Computed values

Sn5Ge6C (Pm); r2SCAN meta-GGA; formation enthalpy 0.33 eV per atom
TaRu3 (Pmm2), on the lattice of CrRu3; r2SCAN meta-GGA; calculated band gap 0.00 eV
Nb4Ta3Mo2 (P-3m1), at 8 GPa; GGA-PBEsol; average volume per atom 16.4 Å^3/atom
tetragonal GaIn₂As₃ (I4/mmm, tetragonal); r2SCAN meta-GGA; calculated band gap 0.00 eV
trigonal BiInCu₃Ni (P3m1, trigonal); revTPSS; density of states N(E) averaged over approximately E_F ± 0.2 eV 0.426 states/eV per atom
Hg4ZnSeTe4 (I-4m2), -2% biaxial strain in the (001) plane; r2SCAN meta-GGA; average volume per atom 32.4 Å^3/atom
tetragonal GaBa₂O₃Br (P4/nmm, tetragonal), pressure: 3 GPa; r2SCAN meta-GGA; average volume per atom 17.9 Å^3/atom
tetragonal ordered Hf₀.₂₅Zr₀.₂₅Ti₁.₅Mn (I4/mmm, tetragonal), pressure: 5 GPa; r²SCAN+rVV10+SOC (remark: doubtful: the average over energy may be far from the value at the Fermi level itself, and can even change the other way); density of states N(E) averaged over approximately E_F ± 0.4 eV 1.080 states/eV per atom
monoclinic C₂H₈BrN (C2/m, monoclinic); rVV10; formation enthalpy -0.35 eV per atom
tetragonal TiTa (P4/nmm, tetragonal), +1.5% (100) biaxial strain; r2SCAN meta-GGA; average volume per atom 17.9 Å^3/atom
orthorhombic ZnBeSe₂ (Pmc2₁, orthorhombic); DFT-LDA (remark: doubtful: it includes the strain energy of another functional's geometry); formation enthalpy -0.71 eV per atom
PbFCl-type BaFBr; PET-OMat-S (machine-learned potential); average volume per atom 26.5 Å^3/atom; vs measured: volume = 25.20 Å³/atom (diffraction)